trigonal Ru2Mn (P-3m1, No. 164), keeping the Fe2Mn lattice by hybrid DFT (HSE06) → magnetic moment 1.07 Bohr magnetons per atom
ZnTe (P63mc), +2% biaxial strain in the (0001) plane, other dimensions held by DFT (r2SCAN) → calculated energy gap 1.61 eV; vs observed: unstrained ZnTe (F-43m): band gap = 2.26 eV
Sn2GeTeSe3 (P1), P1 order with 46% unlike pairs by rVV10 (remark: doubtful: it includes the strain energy of another functional's geometry) → relative energy E_rel (reference: Cm ordering) 1.692 meV/atom
orthorhombic disodium selenide (Cmcm, No. 63), keeping the Ag2Se lattice by hybrid DFT (HSE06) → calculated minimum direct band gap 2.666 eV
TaNbRu2Cu4 (Pmm2), +1% uniaxial strain along [001] by PET-OMAD-S (machine-learned potential) → cell volume per atom 13.5 Å^3/atom
monoclinic Sc4Sb2Se9 (Cm, No. 8) by PET-OMAD-S+D3(BJ) (machine-learned potential) → formation enthalpy -1.19 eV per atom
trigonal PdWS2Se2 (P-3m1, No. 164) by r²SCAN+rVV10 → formation enthalpy -0.31 eV per atom
orthorhombic Hf5Co (Cmmm, No. 65) by DFT (PBEsol) → electronic density of states near the Fermi level (within about 0.2 eV) 1.248 states/eV per atom
rhombohedral Ni3Te4 (R-3m, No. 166) by hybrid DFT (HSE06) → calculated energy gap 0.00 eV
tetragonal La4Sn2O (I4/mmm, No. 139) by MACE-MPA-0 (machine-learned potential) → frequency of the lowest Γ-point optical mode (negative values denote imaginary frequencies) 43.08 cm-1
orthorhombic TiCoRhSi (Cmmm, No. 65), 10 GPa by MVS → calculated energy gap 0.00 eV
MgScPd2 (Cmmm) by DFT (PBEsol) → cell volume per atom 16.6 Å^3/atom